## ordered GeSe0.5S1.5 [P2221, #17]
HSE06 results
calculated electronic band gap: 3.2 eV

## Ni3Pb2S2 [I213, #199]
PBE results
calculated electronic band gap: 0.0 eV

## Ba2CuSbO6 [Fm-3m, #225]
HSE06 results
calculated electronic band gap: 0.8 eV

## Li2HfTeO6 [R3, #146]
DD-r²SCANH with spin-orbit coupling results
calculated electronic band gap: 6.4 eV
experiment: band gap 3.98 eV (powder)

## YHfSn [Pnma, #62]
r2SCAN results
calculated electronic band gap: 0.0 eV

## (SBr3)(SO3Cl) [P3]
r²SCAN+D4 results
calculated electronic band gap: 1.6 eV

## Lu2Hf5O13 [C2, #5]
HSE06 results
calculated electronic band gap: 5.7 eV

## Sr2Cu2ThSe5 [C2/m, #12]
HSE06 results
calculated electronic band gap: 1.3 eV